Calculated properties

When KNi2S2 [I4/mmm] is calculated with r2SCAN, the volume per atom is 17.8 A^3/atom. Measurements on it find a volume of 18.44 Å³/atom (diffraction). We ran PBEsol on NaLiGaSbS4 [P2/m] and found that its volume per atom is 19.1 A^3/atom. When Pd2AuIn [P4/mmm] is calculated with PET-OMat-S (machine-learned potential) (remark: without LO-TO splitting), the maximum zone-center phonon frequency (no LO-TO splitting) is 170 cm-1. We ran HSE06+D3 on 2H-SnS2 [P-3m1] ([1-100]–[11-20] shear strain: +3.6%) and found that its mean nearest-neighbour (NN) spacing is 2.531 angstrom, its smallest first-neighbour distance of tin is 2.531 angstrom and its longest Sn–neighbour distance in the first coordination sphere is 2.584 angstrom. When BaSn5 [P6/mmm] is calculated with rev-vdW-DF2, the volume per atom is 31.5 A^3/atom. When B2 LaIn is calculated with MACE-MPA-0 (machine-learned potential), the K0 is 47 GPa. When MoRuCoAl [Pmmm] is calculated with LDA, the lowest q = 0 optical phonon frequency ν_opt (minus sign if imaginary) is 105.8 cm-1. When Ba2MnSe4 [Fmmm] is calculated with r2SCAN (remark: not the ground state), the total magnetic moment per atom is 0.00 μB/atom. We ran HSE06 on ordered AlAs0.8Sb0.2 [I-4] (+1.5% strain applied along the [001] axis) and found that its effective mass of electrons is 0.32 m_e. When CaScSb2 [I4/mmm] is calculated with r2SCAN+rVV10, the volume per atom is 28.0 A^3/atom. When CoPtNi3Al3 [P4mm] is calculated with PBEsol, the volume per atom is 11.8 A^3/atom. We ran vdW-DF-cx on SrMg6Al2 [P4/mmm] and found that its lowest q = 0 optical phonon frequency ν_opt (minus sign if imaginary) is 103.2 cm-1. We ran HSE06 on Mg4SSe2Te [I-42m] and found that its E_f is -1.34 eV/atom. We ran PBEsol on Sc3NiZn2 [P-3m1] and found that its near-Fermi-level density of states (DOS, window half-width ≈ 0.2 eV) is 0.698 states/eV per atom. We ran HSE06 on AlVO4 [I41/amd] and found that its onset energy of strong light absorption (abs. coeff. 10/μm) is 4.734 eV, its reflectivity at 589 nm is 12.29 %, its index of refraction at 589 nm is 2.080, its optical constant k at λ = 589 nm is 0.000, its index of refraction at 193 nm is 2.070 and its optical constant k at λ = 193 nm is 0.697. When NbGeO4 [I-4] (on the lattice of VGeO4) is calculated with MACE-MPA-0 (machine-learned potential) (remark: doubtful: it relaxed to a cell whose proportions differ from the given one's by over 8%), the C11 is 19.94 GPa, the C12 is 1.06 GPa, the C13 is 10.75 GPa, the C33 is 19.94 GPa and the C44 is -8.73 GPa.